* trigonal barium nickel tantalate (P-3m1, No. 164): r2SCAN+U calculated density 7.95 g/cm^3, decomposition energy (negative if stable) -55 meV/atom; vs observed: density = 8.017 g/cm³ (1:2 ordered hexagonal perovskite, theoretical density from lattice parameters)
* orthorhombic aluminum(III) oxide (Fdd2, No. 43): r2SCAN+D4 formation energy from the elements -3.0 eV per atom; vs observed: Al2O3 (hexagonal, R-3c): formation enthalpy = -1675 kJ/mol (298.15 K)
* orthorhombic CeCoAl4 (Pmma, No. 51): DFT-r2SCAN site magnetic moment (max.) 0.91 μB, saturation magnetic polarisation Js 0.12 T, magnitude of the spin polarization at the Fermi level 72 %, energy of the lowest non-ferromagnetic order relative to the ferromagnetic state 2 meV per magnetic atom
* Rh2MnAl (Fm-3m): r2SCAN+rVV10 formation energy from the elements -0.8 eV per atom
* orthorhombic Sm3Ir2Si2 (Cmcm, No. 63): DFT-r2SCAN calculated density 10.16 g/cm^3, decomposition energy (negative if stable) -35 meV/atom, D(EF) 0.43 per eV per atom
* tetragonal LiNiPtGa4 (P4/mmm, No. 123): DFT-PBE formation energy from the elements -0.5 eV per atom
* tetragonal calcium titanium trioxide: DFT-r2SCAN calculated bandgap 2.7 eV; vs observed: CaTiO3 (orthorhombic perovskite, Pnma): band gap = 3.62 eV (powder, 300 K, UV-vis diffuse reflectance)
* tetragonal SrNiZnP2 (P4/nmm, No. 129), spin-restricted: DFT-r2SCAN formation energy from the elements -0.8 eV per atom
* cubic molybdic anhydride (Pm-3m, No. 221), spin-restricted: r2SCAN+rVV10 rigidity modulus 124 GPa, Young modulus 317 GPa
* orthorhombic Cs2VP2 (Ibam, No. 72): DFT-r2SCAN calculated density 3.70 g/cm^3, decomposition energy (negative if stable) -55 meV/atom, cohesion energy 3.24 eV per atom, D(EF) 0.05 per eV per atom
* tetragonal Ta5Zn18 (P4/mmm, No. 123): DFT-r2SCAN calculated density 10.14 g/cm^3, decomposition energy (negative if stable) 22 meV/atom, cohesion energy 2.96 eV per atom, D(EF) 0.24 per eV per atom
* tetragonal NaCuFe2Se4 (I-4, No. 82): r2SCAN+rVV10 calculated minimum direct band gap 0.74 eV
* cubic CsKFe4O7 (F-43m, No. 216): r2SCAN+U formation energy from the elements -1.7 eV per atom
* monoclinic La2Fe5Ni12 (C2/m, No. 12): DFT-r2SCAN calculated density 8.34 g/cm^3, decomposition energy (negative if stable) 27 meV/atom, cohesion energy 4.73 eV per atom, D(EF) 0.71 per eV per atom
* orthorhombic EuBeF4 (Cmcm, No. 63): DFT-PBE formation energy from the elements -3.5 eV per atom
* rhombohedral YScSe2 (R-3m, No. 166), spin-restricted: DFT-r2SCAN rigidity modulus 39 GPa, Young modulus 101 GPa
* rhombohedral Na2Co3I8 (R-3m, No. 166): r2SCAN+U site magnetic moment (max.) 2.65 μB, saturation magnetic polarisation Js 0.00 T, energy of the lowest non-ferromagnetic order relative to the ferromagnetic state -1 meV per magnetic atom
* tetragonal Ti5In3 (P4/mmm, No. 123): DFT-r2SCAN site magnetic moment (max.) 0.73 μB, saturation magnetic polarisation Js 0.00 T, magnitude of the spin polarization at the Fermi level 0.0 %
* NH4VCl4 (I41/a): r2SCAN+U+rVV10 (remark: the magnetic order is undecided) magnetic moment 0.2 μB/atom
* rhombohedral KSi2O4Br (R-3m, No. 166): r2SCAN+rVV10 rigidity modulus 14 GPa, Young modulus 38 GPa
* rhombohedral lutetium oxide chloride (R-3m, No. 166): DFT-HSE06 volume 20 A^3/atom
* rhombohedral K2Pb2S3 (R32, No. 155): DFT-r2SCAN volume 35 A^3/atom
* trigonal yttrium oxyselenide (P-3m1, No. 164): DFT-HSE06 calculated minimum direct band gap 3.40 eV
* monoclinic Be2(BH4)F3 (P21, No. 4): r2SCAN+rVV10 magnetic moment 0.0 μB/atom
* LiCaN (Pnma): r2SCAN+rVV10 rigidity modulus 44 GPa, Young modulus 110 GPa
* tetragonal Na4SrSeI4 (I4/mmm, No. 139): DFT-r2SCAN formation energy from the elements -1.6 eV per atom
* rhombohedral Li2EuCu2Ge2 (R-3m, No. 166): DFT-PBE calculated density 5.89 g/cm^3, decomposition energy (negative if stable) 22 meV/atom, cohesion energy 3.20 eV per atom, D(EF) 0.73 per eV per atom
* tetragonal Ti2Be2Al (P4/mbm, No. 127): DFT-PBE calculated density 3.56 g/cm^3, decomposition energy (negative if stable) 9 meV/atom, cohesion energy 4.56 eV per atom, D(EF) 0.40 per eV per atom
* hexagonal NbMn2Sb3 (P63/mcm, No. 193): DFT-r2SCAN calculated density 7.08 g/cm^3, decomposition energy (negative if stable) 77 meV/atom, cohesion energy 3.62 eV per atom, D(EF) 0.46 per eV per atom
* hexagonal YRh3B2 (P6/mmm, No. 191): DFT-r2SCAN rigidity modulus 113.6 GPa, Young modulus 292 GPa
* triclinic Li3V2O5 (P-1, No. 2): r2SCAN+U calculated density 3.93 g/cm^3, decomposition energy (negative if stable) 30 meV/atom
* orthorhombic Mn3SiO8 (Cmmm, No. 65): DFT-HSE06 calculated minimum direct band gap 2.16 eV